Computed values

We ran HSE06 hybrid DFT on Ba3Gd2P4S16 (Pbcn) and found that its lattice constant a is 19.363 Å, its lattice constant b is 10.390 Å and its lattice constant c is 12.882 Å. Experiment gives Ba3Gd2P4S16 (Pbcn) a = 19.127, b = 10.28, c = 12.648 Å (293 K, diffraction, on the paper's own axes). When Ba2GdInSe5 (Cmc2_1) is calculated with AM05, the lattice constant a is 4.272 Å, the lattice constant b is 18.867 Å and the lattice constant c is 13.249 Å. When it is measured, a = 4.269, b = 18.79, c = 13.269 Å (153 K, diffraction, on the paper's own axes).